Computed values

[r2SCAN+rVV10] GeO (Fm-3m): volume per atom = 13 Å³ per atom
[PET-OMat-S (machine-learned potential)] ZrTi3S8 (R-3m), at 6 GPa: volume per atom = 19 Å³ per atom
[PET-OMat-S (machine-learned potential)] Sc2NiBi (Amm2): volume per atom = 21 Å³ per atom
[HSE06] Rb5H4Cl (Immm): volume per atom = 30 Å³ per atom
[PET-MAD-S 1.6 (machine-learned potential)] Al3GaN3P (Cm): volume per atom = 13 Å³ per atom
[PBEsol] CuScS2 (I-42d): volume per atom = 20 Å³ per atom [observed: CuScS2 (P3m1): volume 18.40 Å³/atom (diffraction)]
[MACE-MPA-0 (machine-learned potential)] elpasolite Cs2NaInCl6: volume per atom = 31 Å³ per atom
[MS0] NaLaTe2 (R-3m): volume per atom = 35 Å³ per atom
[optPBE-vdW] Si5C (P3m1): volume per atom = 17 Å³ per atom
[PBEsol+D3] Ga2GeSe (I-42d): volume per atom = 23 Å³ per atom
[MS0] LiCuAl2Se4 (I-4): volume per atom = 22 Å³ per atom
[r2SCAN] Li2YO6I (R-3): volume per atom = 12 Å³ per atom
[PET-OMat-S (machine-learned potential)] La2PdGa (P4/mmm): volume per atom = 26 Å³ per atom
[HISS+SOC] Ba2InPO6 (Fm-3m): volume per atom = 12 Å³ per atom
[r2SCAN] KAlS2 (I-42d): volume per atom = 25 Å³ per atom
[SCAN+rVV10] SnHgS2 (P3m1): volume per atom = 27 Å³ per atom
[r2SCAN+D3(BJ)] BaYSe2F (P4/mmm), -3% biaxial strain in the (001) plane: volume per atom = 25 Å³ per atom
[r2SCAN] NiAs-type ScTe: volume per atom = 26 Å³ per atom
[r2SCAN+D3(BJ)] Hf2TiSeS5 (Cm): volume per atom = 22 Å³ per atom
[PBEsol] La2Al2Se (R-3m): volume per atom = 26 Å³ per atom
[PET-OMat-S (machine-learned potential)] CsSiS3 (P-1), -0.75% [100] uniaxial strain: volume per atom = 29 Å³ per atom
[r2SCAN] B2 RhAl, +1% [110] uniaxial strain: volume per atom = 13 Å³ per atom
[r2SCAN+SOC] Ta3Mo3Ge2Si (P-62m): volume per atom = 16 Å³ per atom
[EAM (force field)] PtAgCu2 (P4mm) (remark: doubtful: it relaxed to a cell whose proportions differ from the given one's by over 8%): volume per atom = 14 Å³ per atom